HSE06@PBE gives CsRbPdIBr5 (Imm2) a calculated smallest direct gap of 1.205 eV.
HSE06@PBE gives AlNO4 (P3221) a calculated smallest direct gap of 7.620 eV.
r2SCAN predicts that SnGe7SSe7 (Pm) (+1.5% uniaxial strain along [001]) has a calculated smallest direct gap of 0.974 eV.
HSE06+D3(BJ) predicts that CdSn5O6 (Cm) (+1.5% uniaxial strain along [100]) has a calculated smallest direct gap of 1.937 eV.
HSE06@PBE gives ordered Mg0.5Zn0.5O (Pmmn, #59) (+2% biaxial strain in the (010) plane, other dimensions held) a calculated smallest direct gap of 4.440 eV. Measurements on Mg0.5Zn0.5O (alloy, P63mc) find a band gap of 4.5 eV (film).
GFN1-xTB (tight binding) gives PbSi4C5 (R3m) a calculated smallest direct gap of 2.662 eV.
HSE06 predicts that BN (P-6m2) (+1% biaxial strain in the (0001) plane) has a calculated smallest direct gap of 5.738 eV. In experiments on BN (hexagonal layered, P63/mmc), the smallest direct gap is 6.36 eV (film, 300 K, photocurrent excitation spectroscopy).
LDA predicts that Ti2Cu2Rb2PN3 (Fmm2, #42) has a calculated smallest direct gap of 0.942 eV.
r2SCAN predicts that In5LiTe8 (C2, #5) has a calculated smallest direct gap of 0.862 eV.
HSE06 gives Pb2TiSnO6 (P4/mmm) a calculated smallest direct gap of 3.075 eV.
r²SCAN+rVV10 predicts that CdPbO2 (P4mm) has a calculated smallest direct gap of 1.924 eV.
LAK gives Y2Ba3O5F2 (I4/mmm, #139) a calculated smallest direct gap of 3.925 eV.
PBEsol gives Al2YLuO6 (Fm-3m, #225) a calculated smallest direct gap of 2.929 eV.
PBE+D4+SOC predicts that cubic AlLaO3 (Pm-3m, #221) has a calculated smallest direct gap of 3.585 eV. In the lab, AlLaO3 (R-3c) shows a band gap of 5.6 eV (single crystal, optical measurement).
HSE06@PBE gives a sheet of InCl3 (on the lattice of InBr3) a calculated smallest direct gap of 4.894 eV.
PBE+D2 gives orthorhombic tridymite (SiO2) (C2221) (-1.2% uniaxial strain along [100]) a calculated smallest direct gap of 5.543 eV. When unstrained SiO2 (P42/mnm) is measured, the optical gap is 8.75 eV (single crystal, 290 K, optical absorption threshold).
LDA gives GaAlAs2 (P-4m2) (-4.5% biaxial strain in the (001) plane) a calculated smallest direct gap of 1.085 eV.
PBE+D3(BJ) predicts that Cd2PI (R3m) (+1% uniaxial strain along [1-100]) (remark: doubtful: the gap is so narrow that the bands may be crossed or inverted) has a calculated smallest direct gap of 0.098 eV.
HSE06 gives cubic PbZrO3 (Pm-3m) a calculated smallest direct gap of 3.500 eV.
GW (G0W0@PBE) gives wurtzite SiC (+2.4% biaxial strain in the (10-10) plane) a calculated smallest direct gap of 4.867 eV. In experiments on unstrained SiC (3C, F-43m), the smallest direct gap is 6.0 eV (298 K).
HSE06@PBE gives Hf4SO7 (P1, #1) (+2% uniaxial strain along [010], other dimensions held) a calculated smallest direct gap of 4.815 eV.
HSE06@PBE gives SnBa3I8 (P3m1, #156) a calculated smallest direct gap of 2.765 eV.
GLLB-SC gives YScTa2O8 (P2) (+1.5% biaxial strain in the (010) plane) a calculated smallest direct gap of 6.826 eV.
HSE06@PBE gives SiGe2N4 (P21/m, #11) (+0.5% biaxial strain in the (001) plane) a calculated smallest direct gap of 4.463 eV.
HSE06@PBE gives a two-dimensional (2D) nanosheet of Bi2Te2Se (+3% biaxial strain in its plane) a calculated smallest direct gap of 1.667 eV.
PBE gives HfTiO4 (P-421m) a calculated smallest direct gap of 2.456 eV.
HSE06@PBE predicts that ordered Ge0.5Sn0.5O2 (P21/c, #14) (-0.8% biaxial strain in the (001) plane) has a calculated smallest direct gap of 2.558 eV.
HSE06@PBE predicts that ReTlS4 (I41/amd, #141) (at 3 GPa) has a calculated smallest direct gap of 1.472 eV.
LAK predicts that InSc2YN4 (P2/m, #10) (+1.5% biaxial strain in the (001) plane) has a calculated smallest direct gap of 1.409 eV.
PBEsol predicts that LaScIn2O6 (P-6m2, #187) has a calculated smallest direct gap of 1.486 eV.
HSEsol gives GaCu2YO4 (P-3m1, #164) (on the lattice of ScCu2GaO4) a calculated smallest direct gap of 3.569 eV.
r2SCAN predicts that ordered Mg0.5Cd0.5Se0.25Te0.75 (Cm, #8) (+1.6% uniaxial strain along [001], other dimensions held) has a calculated smallest direct gap of 1.697 eV.